Q: What does DFT-PBEsol give for LiI in Fm-3m (at 4 GPa)?
A: The volume is 23 Å³/atom.
Measurements on LiI (Fm-3m) at ambient pressure find a volume of 27.00 Å³/atom (diffraction).

Q: What does DFT-PBEsol give for hexagonal Zr2Ta3NbN6 in No. 187?
A: The volume is 11 Å³/atom.

Task: estimate the Stillinger-Weber (force field) result for trigonal Cd2HgZnS4 in No. 156 (P3m1 order with 40% unlike pairs).
Answer: volume 24 Å³/atom

Q: What does DFT-PBEsol give for Hf3ZrO8 in P-42m?
A: The volume is 11 Å³/atom.

Task: estimate the DFT-PBEsol result for hexagonal HfZrN2 in No. 187 (+3.6% uniaxial strain along [0001]).
Answer: volume 12 Å³/atom

Q: What does AM05 give for beta-Si3N4 in P63/m?
A: The volume is 11 Å³/atom.
In the lab, it shows a volume of 10.40 Å³/atom (295 K, diffraction).

Q: What does PET-MAD-S 1.6 (machine-learned potential) give for tetragonal RbNaMg2F6 in No. 123?
A: The volume is 13 Å³/atom.

Q: What does PBE+D3(BJ) give for rhombohedral antimony (at 3 GPa)?
A: The volume is 29 Å³/atom.
In the lab, Sb (R-3m) at ambient pressure shows a volume of 30.14 Å³/atom (diffraction).

Task: estimate the PBE+D3(BJ) result for hexagonal NbWSe4 in No. 187 (+1.2% biaxial strain in the (0001) plane).
Answer: volume 21 Å³/atom

Task: estimate the DFT (r2SCAN) result for hcp ruthenium (+1.5% biaxial strain in the (10-10) plane).
Answer: volume 14 Å³/atom
Experiment gives unstrained Ru (P63/mmc) a volume of 13.57 Å³/atom (diffraction).

Q: What does DFT-PBEsol give for hexagonal carbon dioxide in No. 180?
A: The volume is 8 Å³/atom.
Measurements on CO2 (Pa-3) find a volume of 14.82 Å³/atom (150 K, diffraction).

Task: estimate the PET-OMat-S (machine-learned potential) result for orthorhombic rhodium silicide in No. 62.
Answer: volume 14 Å³/atom
When RhSi (P21/c) is measured, the volume is 13.04 Å³/atom (diffraction).

Q: What does DFT-PBEsol give for tetragonal Pb2HfNbO6 in No. 123?
A: The volume is 14 Å³/atom.

Q: What does DFT-PBE give for hexagonal Na6GeS in No. 187 (at 1 GPa)?
A: The volume is 25 Å³/atom.

Task: estimate the PET-OMat-S (machine-learned potential) result for trigonal YGaN2 in No. 164.
Answer: volume 12 Å³/atom

Q: What does PET-OMAD-S+D3(BJ) (machine-learned potential) give for trigonal InGa3Se3S in No. 156 (+2% biaxial strain in the (0001) plane)?
A: The volume is 24 Å³/atom.